Calculated properties

* purple gold (AuAl2), at 6 GPa: DFT (LDA) calculated bandgap 0.00 eV; vs experiment: AuAl2 (Fm-3m) at ambient pressure: band gap 0 eV (a metal, no gap)
* MnAuAl4 (I422): SevenNet-0 (machine-learned potential) (remark: doubtful: it relaxed to a cell whose proportions differ from the given one's by over 8%) elastic modulus C44 16.72 GPa
* As1 Bi1 Co1 Rh1 (P3m1, No. 156): DFT (LDA) calculated bandgap 0.00 eV
* In6 S3 Se2 Te1 (Cm, No. 8), -3.6% uniaxial strain along [100]: DFT (LDA) electron effective mass 0.08 m_0
* β-Zn2V2O7 (C2/m), -1.2% uniaxial strain along [100]: DFT (r2SCAN) volume per atom 12.1 Å3/atom; vs experiment: unstrained Zn2V2O7 (C2/m): volume 12.71 Å³/atom (diffraction)
* Mg2PbPBr3 (P4/mmm): PET-OMat-S (machine-learned potential) volume per atom 27.3 Å3/atom
* GeSiO4 (C2): DFT (PBE) calculated density 2.829 g/cc, mean NN distance 1.664 Å, cell parameter a 5.166 Å, lattice constant b 8.791 Å, c lattice constant 8.526 Å, lattice parameter β (conventional cell) 92.88 deg
* CaNb2O6 (Pbcn), +0.75% biaxial strain in the (001) plane: DFT (LDA) cell parameter a 14.96 Å, lattice constant b 5.681 Å, c lattice constant 5.125 Å, calculated density 4.909 g/cc, mean NN distance 1.906 Å, minimum first-shell distance around O 1.784 Å; vs experiment: CaNb2O6 (Pbcn): a = 14.94, b = 5.73, c = 5.22 Å (single crystal, single-crystal X-ray photographs, on the paper's own axes); unstrained CaNb2O6 (Pbcn): density 4.72 g/cm³
* Cs2NiF6 (caesium hexafluoronickelate(IV)) (Fm-3m, No. 225): DFT (PBE) volume per atom 20.8 Å3/atom
* NiAs-type manganese monoselenide (P6_3/mmc, No. 194), -2% biaxial strain in the (0001) plane: DFT (PBE) lowest Γ-point phonon frequency excluding acoustic modes (imaginary reported as negative) 96.02 cm⁻¹
* O6 Pb2 Sn1 Ti1 (P4mm, No. 99): LAK hole effective mass (harmonic mean over directions) 0.718 m_0
* hcp indium metal: optB88-vdW (remark: doubtful: it includes the strain energy of another functional's geometry) energy relative to bcc -5.12 meV per atom
* YMnO3 (yttrium manganate) (R-3c, No. 167): DFT (PBE) largest on-site spin moment 3.278 μ_B; vs experiment: YMnO3 (hexagonal, P63cm): ordered moment 3.24 μB (for Mn, 6 K, neutron powder diffraction)
* As1 Nb4 P3 (C2, No. 5): vdW-DF-cx electronic density of states near the Fermi level (within about 0.2 eV) 0.130 states/eV per atom
* Sr2HfSnO6 (Fm-3m): DFT (PBEsol) electron effective mass 0.34 m_0
* Ba2 O6 Sn1 Ti1 (P4/mmm, No. 123), -2.4% biaxial strain in the (100) plane, other dimensions held: DFT (PBE) calculated minimum direct band gap 2.105 eV
* Mo1 O7 Sr3 Ti1 (I4mm, No. 107), +1.6% uniaxial strain along [100]: DFT (PBEsol) c lattice constant 20.45 Å, calculated density 5.479 g/cc, mean NN distance 2.105 Å, minimum first-shell distance around Mo 1.942 Å, d_max from Mo to its first coordination shell 2.056 Å, strain averaged over the two transverse directions -0.360 %
* Al1 Ga1 Si6 Zr10 (P-31m, No. 162): PET-MAD-S 1.6 (machine-learned potential) ΔHf -0.79 eV atom⁻¹
* O6 Ru1 Sr2 Ti1 (P4/mmm, No. 123), on the lattice of Sr2HfRuO6: DFT (LDA) electronic density of states near the Fermi level (within about 0.2 eV) 0.410 states/eV per atom, largest on-site spin moment 0.000 μ_B
* As1 Co1 Rh1 (P-62m, No. 189), at 2 GPa: DFT (r2SCAN) electronic density of states near the Fermi level (within about 0.2 eV) 0.596 states/eV per atom, spin polarization P close to the Fermi level -53.80 %, largest on-site spin moment 1.495 μ_B
* Mg1 O4 Zn3 (P3m1, No. 156), +1.5% uniaxial strain along [0001]: DFT (PBEsol) strain averaged over the two transverse directions -0.477 %
* Se3 Sn2 Te1, freestanding sheet: hybrid DFT (HSE06) (remark: doubtful: the step to a band edge, which was taken from another method's bands, may not hold here) electron affinity 5.27 eV
* C, sheet, -1% uniaxial strain in its plane, at right angles to a shortest lattice vector: DFT (PBEsol) vertical distance between the top and bottom atoms 0.000 Å
* FeSb (iron monoantimonide) (P6_3/mmc, No. 194): DFT (PBE) (remark: not the ground state) volume per atom 17.5 Å3/atom
* In2GeSiO7 (Cm), +4.5% shear strain between [100] and [010]: DFT (PBEsol) calculated minimum direct band gap 2.452 eV
* O6 Pb1 Sr1 Zr2 (P4/mmm, No. 123): HSEsol calculated minimum direct band gap 4.369 eV
* Cr2 Mg1 Te4 (Fd-3m, No. 227), at 5 GPa: hybrid DFT (HSE06) largest on-site spin moment 3.332 μ_B
* Nb1 Si6 Ta2 (C222, No. 21), -1% biaxial strain in the (001) plane: DFT (LDA) (remark: doubtful: it includes the strain energy of another functional's geometry) energy relative to the unstrained structure -6.829 meV per atom
* Li2MnN2 (P-3m1), -1.5% uniaxial strain along [1-100]: DFT (r2SCAN) strain averaged over the two transverse directions 0.413 %
* CdIn2S4 (Fd-3m): DFT (PBEsol) (remark: doubtful) mean high-frequency relative permittivity 7.334, long-wavelength refractive index n∞ averaged over polarisation directions 2.708; vs experiment: electronic permittivity 6.5, refractive index 2.55
* In5GaN6 (P3m1), -1% uniaxial strain along [11-20]: GFN1-xTB (tight binding) volume per atom 16.5 Å3/atom
* Mg1 Se2 Zn1 (P-4m2, No. 115), +0.5% biaxial strain in the (100) plane: LAK electron effective mass 0.19 m_0